Computed values

We ran MACE-MPA-0 (machine-learned potential) on Li2ZrMoO6 (space group R3) and found that its volume is 11 Å³ per atom.

We ran PBEsol on Li6CoBi2 (space group P-62m) and found that its volume is 19 Å³ per atom.

We ran PBEsol on LiBiSe2 (space group R-3m, #166) and found that its volume is 23 Å³ per atom.

We ran SevenNet-l3i5 (machine-learned potential) on TaNbCN (space group Pm, #6) (+1% biaxial strain in the (001) plane) and found that its volume is 12 Å³ per atom.

We ran SevenNet-l3i5 (machine-learned potential) on Ca2SnPBr3 (space group P4/mmm, #123) and found that its volume is 30 Å³ per atom.

When W5MoN6 (space group P-6m2, #187) is calculated with PET-OMat-S (machine-learned potential), the volume is 10 Å³ per atom.

When Ta3Co8Al (space group C2/m, #12) (at 1.5 GPa) is calculated with PET-OMat-S (machine-learned potential), the volume is 12 Å³ per atom.

We ran PBEsol on Cs2PbO3 (space group Cmcm, #63) (+2% biaxial strain in the (001) plane) and found that its volume is 23 Å³ per atom.

When hexagonal nickel monoantimonide (-1% uniaxial strain along [0001]) is calculated with r²SCAN, the volume is 17 Å³ per atom. Measurements on unstrained NiSb (P63/mmc) find a volume of 17.28 Å³/atom (diffraction).

We ran PBEsol on hexagonal rhenium diboride and found that its volume is 9 Å³ per atom. Experiment gives ReB2 (P63/mmc) a volume of 9.08 Å³/atom (diffraction).

When Al3B5N8 (space group Pmm2) is calculated with LDA, the volume is 10 Å³ per atom.

We ran r2SCAN+rVV10 on ordered SnS0.25Se0.5Te0.25 (space group Pm, #6) and found that its volume is 28 Å³ per atom.

We ran CHGNet 0.3.0+D3(BJ) (machine-learned potential) on Hf2ZrTiO8 (space group I-4) and found that its volume is 11 Å³ per atom.

We ran SevenNet-l3i5+D3(BJ) (machine-learned potential) on La5YO9 (space group R3, #146) and found that its volume is 16 Å³ per atom.

When ordered In0.5Al0.5N (space group P3m1, #156) (+1.5% uniaxial strain along [1-100]) is calculated with PET-OMat-S (machine-learned potential), the volume is 13 Å³ per atom.

We ran PBEsol on ordered W3Ga0.5Al0.5 (space group Pm-3, #200) (-2.4% uniaxial strain along [110]) and found that its volume is 15 Å³ per atom.